DFT results

In₆Se₇ [P2₁/m], -1% [100] uniaxial strain; PBEsol; volume: 25.2 Å³/atom [expt.: unstrained In6Se7 (P21): volume = 25.55 Å³/atom (diffraction)]
Zr₈CN₇ [C2/m]; PBE; bulk modulus: 246 GPa
In₅Sn [R32]; PBE; density of states within about 0.2 eV of the Fermi level: 0.515 states/eV per atom
Ca₃LaGe₈ [P4̄m2]; PBE+D3; density of states within about 0.4 eV of the Fermi level: 0.330 states/eV per atom